Calculated properties

Q: What does N12 give for hexagonal ScInAl (space group P-6m2)?
A: The volume is 20.0 Å³ per atom.

Q: What does evGW@r²SCAN give for BiTaO4 (space group Pnc2)?
A: The calculated widest gap near the Fermi level is 4.912 eV and the calculated gap between filled and empty levels is 4.912 eV.
Experimentally, BiTaO4 (P-1) has a band gap of 2.77 eV (powder, UV-visible diffuse reflectance).

Task: estimate the r²SCAN result for CoAg3Al3 (space group R3m) (remark: doubtful).
Answer: spin polarisation near the Fermi level -16.63 %

Task: estimate the r²SCAN+D3(BJ) result for a (110)-oriented tetragonal Hf2Pt2InSb surface (space group I-42d) (slab thickness = 4.5 Å).
Answer: electron affinity 4.05 eV

Task: estimate the WC result for triclinic Cd2SnPbPAs3 (space group P1).
Answer: energy of mixing from Cd2Sn2PAs3 and Cd2Pb2PAs3 in the C2 structure 0.139 meV/atom

Task: estimate the r²SCAN-L result for a Co-on-Cr substitution in monoclinic Sc2CrC2 (space group C2/m) (1 out of 6).
Answer: density of states within about 0.4 eV of the Fermi level 0.600 states/eV per atom

Q: What does r²SCAN give for a Co-on-Fe substitution in monoclinic NaFeS2O8 (space group C2/m) (1 out of 4) (remark: not the ground state)?
A: The net spin moment of the cell is 19 μB and the largest spin moment on one atom is 4.088 μB.

Task: estimate the HISS+SOC result for a two-dimensional crystal of rhombohedral PbAt2 (space group R-3m) (thickness of 3 layers).
Answer: calculated smallest direct gap 1.024 eV

Task: estimate the r²SCAN+D3(BJ) result for triclinic scandium thiophosphate (ScPS4) (space group P-1).
Answer: mean electron mass 0.99 electron masses

Task: estimate the PBEsol result for an In-on-Pb substitution in beta-LiPb (space group Pm-3m) (1 out of 16).
Answer: density of states within about 0.4 eV of the Fermi level 0.350 states/eV per atom

Q: What does PBEsol+DMFT give for a (010)-oriented monoclinic Hf2NbVN4 surface (space group Cm) (slab thickness = 4.7 Å)?
A: The largest lasting moment of a d shell in the paramagnet is 0.463 μB, the largest instantaneous moment of a d shell is 1.776 μB and the mass enhancement of the quasiparticles is 1.235.

Q: What does HSE06 give for monoclinic Ba5Sb2O2 (space group C2/m)?
A: The energy of formation is -1.81 eV per atom.

Q: What does r²SCAN give for a neutral Na-site vacancy in tetragonal NaTaN2 (space group I-42d) (32-atom supercell)?
A: The mean outward shift of the defect site's first shell of neighbours is 0.094 Å and the largest shift of a host atom is 0.099 Å.

Q: What does r²SCAN give for a (100)-oriented tetragonal Au4In2SnSb surface (space group I4/mmm) (slab thickness = 8.4 Å)?
A: The mean distance to the nearest neighbour is 2.809 Å, the distance between the film's outermost nuclei is 5.845 Å and the shortest distance between two atoms is 2.711 Å.

Task: estimate the MS0 result for InAlPSb (space group P21/m).
Answer: density of states within about 0.4 eV of the Fermi level 0.294 states/eV per atom

Task: estimate the HSE06 result for monoclinic Ba5SrO6 (space group C2/m).
Answer: lattice constant a 6.703 Å, lattice constant b 11.61 Å, lattice constant c 6.693 Å, density 5.885 g/cm³, mean distance to the nearest neighbour 2.680 Å and β of the conventional cell 109.5 °

Task: estimate the PBEsol result for a Sb-on-Se substitution in a sheet of Nb2WS4Se2 (1 out of 8).
Answer: substitution energy 1.60 eV

Q: What does r²SCAN+rVV10 give for a Cd-on-Hg substitution in rhombohedral HgCrF6 (space group R-3) (1 out of 4) (remark: doubtful: the run may have ended in a false, metastable or unconverged electronic or spin state)?
A: The largest spin moment on one atom is 1.855 μB.

Q: What does HSE06 give for a neutral Si vacancy (next to 6 Ni, 1 Ru and 6 Si) in RuNi3Si4 (space group R3) (32-atom cell)?
A: The density of states within about 0.4 eV of the Fermi level is 0.222 states/eV per atom.

Task: estimate the SCAN+rVV10 result for orthorhombic La2ScPd4Si3 (space group C222).
Answer: density of states within about 0.4 eV of the Fermi level 0.604 states/eV per atom

Q: What does HSE06 give for tetragonal Pb4MgS5 (space group I4)?
A: The calculated band gap is 1.62 eV.

Task: estimate the MACE-MPA-0 (machine-learned potential) result for HfNb2MoC4 (space group C2/m) (remark: without LO-TO splitting).
Answer: top optical phonon 667 cm⁻¹

Q: What does rev-vdW-DF2 give for a neutral Ga vacancy (next to 6 Mg and 3 Sc) in MgScGa (space group P31m) (27-atom cell)?
A: The density of states within about 0.4 eV of the Fermi level is 0.492 states/eV per atom.

Q: What does HSE06 give for monoclinic strontium pyrotantalate (Sr2Ta2O7) (space group C2/m)?
A: The lattice constant a is 6.790 Å, the lattice constant b is 10.35 Å and the lattice constant c is 5.701 Å.